We ran mBJ on Ag2ScAlO4 [P2/c] (2 + 2 superlattice) and found that its electron effective mass is 0.61 m₀. When Cs2MoI6 [P-3m1, #164] is calculated with SCAN, the magnetic moment per atom is 0.22 μB per atom. When CdGeP2 [R3m, #160] is calculated with r2SCAN meta-GGA, the cell volume per atom is 23.2 Å3/atom. As measured, CdGeP2 (I-42d) has a volume of 22.15 Å³/atom (diffraction). When an ultrathin sheet of ordered Ga0.5Al0.5Se0.5S0.5 (bilayer, 180° twist, Se on top of Se) is calculated with r²SCAN+D3(BJ) (remark: doubtful), the E_vac − E_CBM is 3.32 eV. When Ta2AsP [Imm2] (1 + 1 superlattice) is calculated with GGA-PBEsol, the cell volume per atom is 16.3 Å3/atom. When TaVSi4 [P4/mmm, #123] (superlattice, 1/1 stacking) is calculated with BLYP, the calculated band-gap energy is 0.00 eV. When Ni2MnFe [P4/mmm, #123] (superlattice, 1/1 stacking) is calculated with r²SCAN-L (remark: not the ground state; doubtful: it includes the strain energy of another functional's geometry), the E_form is 0.00 eV/atom. When NiPdSi [P4/nmm] is calculated with DFT-LDA, the E_form is -0.73 eV/atom. When MnCo3Al2Ga2 [P4mm] (2 + 2 superlattice) is calculated with BEEF-vdW, the magnetic moment per atom is 0.30 μB per atom. When SrCuO2 [Cmcm, #63] is calculated with GGA-PBEsol, the E_form is -1.78 eV/atom. We ran r²SCAN+rVV10 on CoNi3S4 [P-43m, #215] and found that its density of states within about 0.4 eV of the Fermi energy is 0.647 states/eV per atom, its spin polarization near E_F is 32.04 %, its largest atomic spin magnetic moment is 1.457 μB and its orbital moment m_orb of the most strongly magnetic element is 0.025 μB. We ran HSE06 hybrid DFT on Ta2WTi [P4/mmm] and found that its E_form is 0.02 eV/atom. We ran PET-OMAD-S+D3(BJ) (machine-learned potential) on ordered Si0.5Ge0.5S2 [P-3m1, #164] (superlattice, 1/1 stacking) and found that its incompressibility is 55 GPa. We ran GGA-PBEsol on Mg2TiNb2In [Amm2, #38] (superlattice, 1/1 stacking) and found that its mean Nb–neighbor distance (12 nearest neighbors) is 2.986 Å. When an ultrathin sheet of NiO2 (bilayer, 180° twist, O on top of O) is calculated with HSE06+D3, the lattice parameter a is 2.760 Å, the mean nearest-neighbor separation is 1.847 Å, the geometric thickness (center to center of the outermost atoms) is 6.814 Å and the interlayer separation d (center to center) is 4.945 Å. We ran N12-SX on ordered NbIrSi0.5Ge0.5 [P-6m2, #187] and found that its density of states within about 0.4 eV of the Fermi energy is 0.189 states/eV per atom. When HfSc2Au [P4/mmm, #123] is calculated with HSE06 hybrid DFT, the calculated band-gap energy is 0.00 eV. We ran MACE-MPA-0 (machine-learned potential) on MnCo6Pt [Pmm2, #25] and found that its cell volume per atom is 11.9 Å3/atom. We ran r2SCAN meta-GGA on CdAlPd2 [Fm-3m] and found that its E_form is -0.62 eV/atom. We ran LMBJ on CsBaSb [P6_3/mmc, #194] and found that its electron effective mass is 0.34 m₀. We ran OFR2 on VW2Si3C6 [P3m1, #156] (remark: doubtful: it includes the strain energy of another functional's geometry) and found that its E_form is 0.14 eV/atom. When ordered Cd0.5Zn0.25Hg0.25S [Pm, #6] (superlattice, 1/1 stacking) is calculated with GGA-PBEsol, the harmonic mean of the directional hole effective masses is 0.214 m₀. When MoIrCo2 [Ama2, #40] is calculated with SevenNet-0 (machine-learned potential), the Hill shear modulus is 53.58 GPa, the VRH-averaged elastic modulus E is 150.2 GPa, the ν (Hill average) is 0.401, the polycrystalline longitudinal sound velocity is 4.950 km/s, the isotropic aggregate V_S is 2.009 km/s and the Debye temperature from elastic constants is 290.3 K. When HfTiGe [P4/nmm, #129] is calculated with rMS-RPBEl, the density of states within about 0.4 eV of the Fermi energy is 0.751 states/eV per atom.